With rVV10, we obtain for C20H16Br2 [P-1] (-0.8% biaxial strain in the (001) plane) a mean atomic volume of 10.1 A^3/atom. In the lab, unstrained C20H16Br2 (P-1) shows a volume of 10.60 Å³/atom (133 K, diffraction).

With PET-OMat-S (machine-learned potential), we obtain for Zr<sub>2</sub>Pt<sub>2</sub>GaAl [P-6m2] a mean atomic volume of 17.4 A^3/atom.